First-principles data

When intermetallic Rb₂K₂MgBi₂ (R3̄m, rhombohedral) (constrained to the Rb₂K₂CdBi₂ lattice) is calculated with PBEsol (remark: doubtful: the gap is so narrow that the bands may be inverted), the electron effective mass is 0.14 mₑ.

When Hf7W6O30 (P3) is calculated with MACE-MPA-0 (machine-learned potential), the average volume per atom is 14.3 Å³/atom.

We ran v2-sregTM on intermetallic Pd₄Ag₂Au₃ (Immm, orthorhombic) and found that its N(E) within ~0.2 eV of EF is 0.510 states/eV per atom.

We ran r2SCAN on Sr₂NiO₂Cl₂ (I4/mmm, tetragonal) (spins antiparallel between neighbouring (001) planes) and found that its net magnetization is 0.00 μ_B/atom.

When kesterite-type CZSiS (constrained to the Cu₂ZnGeS₄ lattice) is calculated with PBEsol, the directionally averaged hole effective mass (harmonic mean) is 0.919 mₑ, the Voigt–Reuss–Hill shear modulus is 38.09 GPa, the Hill Young's modulus EH is 98.05 GPa, the c11 is 109.1 GPa and the c12 is 58.69 GPa.

When potassium indium bismuth iodide (K₂InBiI₆) (R3, rhombohedral) is calculated with HSE06, the electron effective mass is 0.37 mₑ.

When potassium sodium tantalum oxide (K₂NaTa₃O₉) (P3̄m1, trigonal) is calculated with PBEsol, the average volume per atom is 12.6 Å³/atom.

We ran DD-RSH-CAM on C₅H₄As₂O₃Se₂ (P1̄, triclinic) (pressurized to 2 GPa) and found that its calculated lowest direct bandgap is 3.054 eV.

We ran r2SCAN on calcium lutetium platinum phosphide (Ca₂LuPt₇P₃) (I4̄m2, tetragonal) and found that its incompressibility is 159 GPa.

We ran PET-OMat-S (machine-learned potential) on cadmium titanium nitride (CdTiN₂) (Pna2₁, orthorhombic) and found that its Voigt–Reuss–Hill shear modulus is 42.91 GPa, its Hill Young's modulus EH is 116.3 GPa, its Poisson's ratio from the Hill-averaged bulk and shear moduli is 0.355, its polycrystalline longitudinal sound velocity is 5.901 km s⁻¹, its aggregate shear-wave velocity VS is 2.799 km s⁻¹ and its Debye temperature from elastic constants is 386.5 K.

We ran HSE06 on ordered Zr₀.₅Ti₀.₅O₂ (P4̄2₁m, tetragonal) (uniaxial [001] strain of +2%, laterally clamped) and found that its calculated lowest direct bandgap is 3.958 eV and its directionally averaged hole effective mass (harmonic mean) is 2.066 mₑ. In experiments on unstrained Zr0.5Ti0.5O2 (alloy, Pbcn), the band gap is 3.65 eV (diffuse reflectance at room temperature).

We ran PBEsol on BaGe₂Te₃ (P3̄m1, trigonal) (constrained to the BaSn₂Te₃ lattice) and found that its electron effective mass is 0.20 mₑ.

When Sn₅C₄O (R3̄m, rhombohedral) is calculated with r2SCAN, the volumetric mass density is 7.822 g/cm³, the average nearest-neighbor distance is 2.337 Å, the unit-cell parameter a is 3.409 Å, the unit cell dimension c is 41.61 Å and the average distance from the Sn site to its 6 nearest neighbors is 2.412 Å.

When MoW2Se3Te3 (P3m1) is calculated with rev-vdW-DF2, the N(E) within ~0.2 eV of EF is 0.364 states/eV per atom.

We ran M05 on C₆H₁₆I₂N₂Pd (C2/c, monoclinic) (pressurized to 1 GPa) and found that its calculated lowest direct bandgap is 3.499 eV.

When MoO3 (Cmcm) is calculated with HISS, the calculated lowest direct bandgap is 2.441 eV. In experiments on MoO3 (orthorhombic alpha-MoO3, Pnma), the smallest direct gap is 3.2 eV (nanostructure, diffuse reflectance spectroscopy).